Calculated properties

Compound & Space group & Case & measured & Method & Remark & Result \\
\hline
cubic Co & Fd-3m & - & Co (Fm-3m): volume = 11.17 Å³/atom (diffraction) & GGA-PBEsol & - & average volume per atom 11 Å³/atom \\
Sn5Ge6Si3 & R3m & - & - & PET-OMat-S+D3(BJ) (machine-learned potential) & - & C$_{44}$ 29.34 GPa; VRH Poisson's ratio 0.234; H$_{V}$ (empirical estimate) 4.962 GPa; aggregate compressional wave velocity V$_{P}$ 4.359 km s⁻¹; transverse sound velocity v$_{t}$ of the polycrystalline aggregate 2.569 km s⁻¹; Debye temperature Θ$_{D}$ from the average sound velocity 284.2 K \\
HfZr3N4 & C2/m & +2.4% uniaxial strain along [100] & - & vdW-DF-cx & - & average DOS within approximately ±0.4 eV of the Fermi level 0.314 states/eV per atom \\
monoclinic Si$_{2}$GeSn & Cm & -2.4% [100] uniaxial strain & - & MACE-MPA-0 (machine-learned potential) & - & strain energy 3.632 meV/atom; uniaxial stress (tension positive) -1.970 GPa \\
WReS$_{3}$Se & - & freestanding sheet & - & r²SCAN & doubtful & work function Φ 3.8 eV \\
PdNi3Ge2Si2 & Pm & - & - & LDA & - & average DOS within approximately ±0.2 eV of the Fermi level 0.278 states/eV per atom \\
InSbSeTe$_{2}$ & - & freestanding sheet & - & GGA-PBE & doubtful & E$_{vac}$ − E$_{VBM}$ 5.4 eV \\
orthorhombic Zr$_{3}$Ta$_{3}$Mo$_{2}$Si$_{4}$ & Amm2 & - & - & GGA-PBEsol & - & average volume per atom 16 Å³/atom \\
Hf4Zr3N7 & R-3m & -1% uniaxial strain along [0001] & - & GGA-PBEsol & - & lattice parameter a 3.203 Å; c-axis length 54.28 Å; volumetric mass density 11.21 g/cc; mean nearest-neighbour distance 2.240 Å; shortest Hf nearest-neighbour distance 2.220 Å; longest Hf–X distance (X = first-shell neighbor) 2.257 Å \\
tetragonal Ba$_{2}$NbTiO$_{6}$ & P4/mmm & - & - & r²SCAN & - & lowest zone-centre optic mode frequency (negative when imaginary) 102.3 cm⁻¹ \\
Li4FeNi3O8 & R-3m & - & - & PBE+U & - & ΔH$_{f}$ -1.6 eV per atom \\
rhombohedral YScIn$_{2}$N$_{4}$ & R-3m & - & - & LDA & - & calculated smallest valence-to-conduction band gap at the same k-point 2.082 eV \\
rutile GeO$_{2}$ & P4$_{2}$/mnm & - & optical gap = 5.35 eV (rutile, direct-allowed transition) & HSE & - & calculated smallest valence-to-conduction band gap at the same k-point 3.303 eV \\
tetragonal NaCuSe & P4/nmm & - & - & GGA-PBEsol & - & lowest zone-centre optic mode frequency (negative when imaginary) 50.02 cm⁻¹ \\
Nb2Ru4CuAl3 & Amm2 & +1.6% biaxial strain in the (010) plane & - & PET-MAD-S 1.6 (machine-learned potential) & - & strain energy 6.707 meV/atom; average in-plane normal stress (+ tensile, − compressive) 4.464 GPa \\
rock-salt InP & - & - & InP (F-43m): shear modulus = 34 GPa, Young's modulus = 89 GPa; InP (zincblende, F-43m): Poisson's ratio = 0.369 (single crystal, 300 K, stress and transverse strain within {111} plane, from measured elastic constants, ultrasonic wave velocities) & GGA-PBE & - & average DOS within approximately ±0.2 eV of the Fermi level 0.556 states/eV per atom; average Fermi velocity 7.052 10⁵ m/s; Hill shear modulus 35.34 GPa; E$_{VRH}$ 91.52 GPa; energy difference ΔE with respect to the wurtzite phase 237.8 meV/atom; VRH Poisson's ratio 0.295 \\